Sr₄Lu₆O₁₃ (P2₁/m)
functional: r2SCANh
volume: 14.2 Å³ per atom

Sr₃MnN₃ (P6₃/m)
functional: DFT (r2SCAN)
volume: 19.1 Å³ per atom

tetragonal Heusler Rh₂FeSb
functional: DFT (r2SCAN)
volume: 14.9 Å³ per atom

LaYS₃ (Pnma)
functional: r2SCANh
volume: 23.4 Å³ per atom

HgSe (I4/m)
functional: DFT (r2SCAN)
volume: 33.1 Å³ per atom
experiment: HgSe (F-43m): volume = 28.07 Å³/atom (diffraction)

SrCaHf₂O₆ (R3)
functional: DFT (r2SCAN)
volume: 14.1 Å³ per atom

Mn₃Rh₄Bi (R3̄m)
functional: DFT (PBE)
volume: 15.4 Å³ per atom

Rb₃CrO₃ (P6₃/mcm)
functional: DFT (r2SCAN)
volume: 37.0 Å³ per atom

LaAgAu (I4mm)
functional: DFT (r2SCAN)
volume: 24.0 Å³ per atom

Cs₂HgMnCl₆ (P4/mbm)
functional: DFT (r2SCAN)
volume: 29.4 Å³ per atom

TmScPt6B2 (P4mm)
functional: DFT (PBE)
volume: 15.6 Å³ per atom

BaSrZr₂O₆ (I4̄2m)
functional: DFT (r2SCAN)
volume: 14.4 Å³ per atom

ScReSn4 (I4/mcm)
functional: DFT (r2SCAN)
volume: 22.2 Å³ per atom

KScSe₂ (P3̄m1)
functional: r2SCAN+rVV10
volume: 26.0 Å³ per atom

Ca₂FeN₂ (C2/m)
functional: DFT (PBE)
volume: 15.6 Å³ per atom

LiAuCl₂ (P4₂/mbc)
functional: r2SCANh
volume: 22.6 Å³ per atom